Computed values

* orthorhombic MgSiN2 (Pna21), +2.4% uniaxial strain along [010]: PBE+D3 calculated min. direct gap 4.546 eV [expt.: MgSiN2 (Pna21): smallest direct gap 6.35 eV (film, optical transmittance)]